DFT results

Crystal & Symmetry & Method & Result & observed \\
\hline
cubic Sr$_{2}$Rh & #225 & r2SCAN meta-GGA & formation energy -0.1 eV per atom & - \\
monoclinic Zn$_{3}$Ta$_{2}$O$_{8}$ & #15 & HSE06 hybrid DFT & calculated band gap 5.5 eV & band gap = 4.5 eV (powder, UV-Vis diffuse reflectance) \\